Calculated properties

hybrid DFT (HSE06) predicts that AlN in F-43m (-0.75% uniaxial strain along [111]) has a calculated min. direct gap of 5.571 eV. When AlN (F-43m) is measured, the smallest direct gap is 5.93 eV (film, spectroscopic ellipsometry).
DD-r2SCANH predicts that triclinic Tl2SeSO5 in P1, #1 (on the lattice of Cs2SeSO5) has a calculated min. direct gap of 6.304 eV.
HSE06+D3(BJ) gives monoclinic ordered Sn0.25Ge0.75S2 in C2/m, #12 (on the lattice of SnPt3S8) a calculated min. direct gap of 0.614 eV.
mBJ predicts that tetragonal ordered BeS0.5Te0.5 in I-42d, #122 (+1.2% biaxial strain in the (001) plane) has a calculated min. direct gap of 2.899 eV.